* Al2InN6Y3 [C2/m]: PBEsol lowest optical phonon at the zone centre (negative if imaginary) -307.6 cm⁻¹, mean electronic relative permittivity 8.547, long-wavelength refractive index (mean over directions) 2.924
* WC-type tungsten mononitride, [0001]–[1-100] shear strain: +2.25%: HSE06 lowest optical phonon at the zone centre (negative if imaginary) 459.2 cm⁻¹
* Cs2KZrOH5 [I4mm]: PBEsol lowest optical phonon at the zone centre (negative if imaginary) -101.6 cm⁻¹, mean electronic relative permittivity 3.337, long-wavelength refractive index (mean over directions) 1.827, birefringence (extraordinary less ordinary index) 0.003
* ordered Ta0.8Nb0.2W [P4/mmm]: PET-OMAD-S (machine-learned potential) lowest optical phonon at the zone centre (negative if imaginary) 38.94 cm⁻¹
* Nb3Zn [Pm-3m]: r2SCAN lowest optical phonon at the zone centre (negative if imaginary) 181.7 cm⁻¹
* Be2CdS5Zn2 [R3m], (11-20)-plane biaxial strain: +2%: r2SCAN lowest optical phonon at the zone centre (negative if imaginary) 44.27 cm⁻¹
* AuCu3Ni2 [P4/mmm]: MACE-MPA-0 (machine-learned potential) lowest optical phonon at the zone centre (negative if imaginary) 90.81 cm⁻¹
* AgGaHf4N2 [P-6m2]: PET-MAD-S 1.6 (machine-learned potential) lowest optical phonon at the zone centre (negative if imaginary) 43.54 cm⁻¹
* AlAsHNa [P6_3mc], P = 3 GPa: PBEsol+D3(BJ)-ATM lowest optical phonon at the zone centre (negative if imaginary) 76.90 cm⁻¹, mean electronic relative permittivity 6.944, long-wavelength refractive index (mean over directions) 2.635, birefringence (extraordinary less ordinary index) -0.441
* ordered Ga0.2In0.8As0.6P0.4 [R3m], P = 2 GPa: PBEsol lowest optical phonon at the zone centre (negative if imaginary) 31.47 cm⁻¹
* orthorhombic indium vanadate, under biaxial strain of +1.5% in the (100) plane, other dimensions fixed: PBEsol lowest optical phonon at the zone centre (negative if imaginary) 103.8 cm⁻¹, mean electronic relative permittivity 4.133, long-wavelength refractive index (mean over directions) 2.033
* Cs2H4Sr [I4/mmm]: r2SCAN lowest optical phonon at the zone centre (negative if imaginary) 42.34 cm⁻¹, mean electronic relative permittivity 2.913, long-wavelength refractive index (mean over directions) 1.707, birefringence (extraordinary less ordinary index) 0.000
* CuPbS7Y3 [P6_3]: HSE06 lowest optical phonon at the zone centre (negative if imaginary) 43.40 cm⁻¹
* AlAsPTl [Cm]: PET-OMat-S (machine-learned potential) lowest optical phonon at the zone centre (negative if imaginary) 31.58 cm⁻¹
* FeNiPt2 [P4/mmm], (001)-plane biaxial strain: +0.5%: PBEsol lowest optical phonon at the zone centre (negative if imaginary) 105.0 cm⁻¹
* ordered ZnSn0.75Ge0.25N2 [P1], P = 5 GPa: r2SCAN lowest optical phonon at the zone centre (negative if imaginary) 103.0 cm⁻¹
* titanium diselenide [R3m]: rVV10 lowest optical phonon at the zone centre (negative if imaginary) 72.60 cm⁻¹
* delafossite CuGaO2 [R-3m], +1% biaxial strain in the (10-10) plane: PET-OMat-S+D3(BJ) (machine-learned potential) lowest optical phonon at the zone centre (negative if imaginary) 123.3 cm⁻¹
* Al6CuSi2 [P-62m]: MACE-MPA-0 (machine-learned potential) lowest optical phonon at the zone centre (negative if imaginary) 96.68 cm⁻¹
* W2Mo2Si7Ge [I4mm], at 3 GPa: PBEsol lowest optical phonon at the zone centre (negative if imaginary) 154.7 cm⁻¹
* PPdSr [P-6m2]: AM05 lowest optical phonon at the zone centre (negative if imaginary) 114.3 cm⁻¹
* Ta5W [P-3m1], at 16 GPa: HSE06 lowest optical phonon at the zone centre (negative if imaginary) 113.6 cm⁻¹
* Ce2N2Te [P-3m1]: r2SCAN lowest optical phonon at the zone centre (negative if imaginary) 97.54 cm⁻¹
* diplatinum silicide [I4/mmm]: PBEsol lowest optical phonon at the zone centre (negative if imaginary) 137.4 cm⁻¹, resistivity from phonons at 300 K (in the basal plane) 4.743 μΩ cm, resistivity from phonons at 300 K (along c) 3.373 μΩ cm, electron-phonon coupling constant λ 0.261, electrons' mean free path at 300 K 35.80 nm [measured: Pt2Si (I4/mmm): resistivity = 35.2 μΩ cm (film, 295 K, four-point probe)]